Computed values

hcp Y (space group P6$_3$/mmc)
functional: PBE+D3
Y spin moment: 0.00 μ_B

Cr$_2$GaC (space group P6$_3$/mmc)
functional: optB88-vdW
Cr spin moment: 0.64 μ_B

beta-Cs$_2$SO$_4$
functional: MACE-MPA-0 (a learned potential that was trained on PBE), at its own relaxed structure and not DFT's
mean atomic volume: 21.7 Å^3/atom
lab value: volume = 20.00 Å³/atom (diffraction)

α-BiTaO$_4$
functional: RPBE
mean atomic volume: 14.9 Å^3/atom
lab value: volume = 13.72 Å³/atom (diffraction)

spinel Sn$_3$N$_4$ (space group Fd-3m)
functional: DFT (PBE)
cell parameter a: 9.138 Å
lab value: a = 9.037 Å (γ, spinel)

Ba3NiTa2O9 (space group P-3m1)
functional: DFT (PBEsol)
mean atomic volume: 13.3 Å^3/atom
lab value: volume = 13.53 Å³/atom (diffraction)

hP12-WB$_2$
functional: optB88-vdW
cell parameter a: 3.016 Å
cell length c: 14.134 Å
lab value: a = 2.984, c = 13.886 Å (polycrystal, powder XRD)

wolframite-type MgWO$_4$ (space group P2/c)
functional: r2SCAN meta-GGA
cell parameter a: 4.685 Å
lattice parameter b: 5.687 Å
cell length c: 4.923 Å
lattice parameter β: 90.50 deg
lab value: a = 4.688 Å (single crystal, 293 K, single-crystal X-ray diffraction, on the paper's own axes)

CeB$_4$ (space group P4/mbm)
functional: MACE-MPA-0 (a learned potential that was trained on PBE), at its own relaxed structure and not DFT's
formation enthalpy: -0.64 eV per atom

Ti$_5$Si$_3$ (space group P6$_3$/mcm)
functional: r2SCAN meta-GGA
cohesive energy (E$_c$): 5.47 eV per atom

YbP (space group Fm-3m)
functional: rev-vdW-DF2
shear modulus (isotropic average): 41.7 GPa
isotropic Young's modulus: 104 GPa
isotropic transverse contraction ratio: 0.252
elastic modulus C$_{11}$: 181 GPa
elastic modulus C$_{12}$: 15.0 GPa
elastic modulus C$_{13}$: 15.0 GPa
lab value: C11 = 270.3 GPa (NaCl structure, single crystal, Brillouin scattering), C12 = 150.4 GPa (NaCl structure, single crystal, Brillouin scattering)

MoPt (space group Pmma)
functional: r2SCAN+D4
formation enthalpy: -0.36 eV per atom

hexagonal P$_4$O$_{10}$
functional: r2SCAN0
mean atomic volume: 17.0 Å^3/atom
lab value: volume = 14.59 Å³/atom (diffraction)

BaAg2SnS4 (space group I222)
functional: r2SCAN meta-GGA
formation enthalpy: -0.93 eV per atom

Cu$_3$CdTi$_4$O$_{12}$ (space group Im-3)
functional: r2SCAN+D4
calculated band gap E$_g$: 1.22 eV

Cu$_2$MgSiS$_4$ (space group Pmn2$_1$)
functional: r2SCAN meta-GGA
mean atomic volume: 18.6 Å^3/atom
lab value: volume = 18.83 Å³/atom (293 K, diffraction)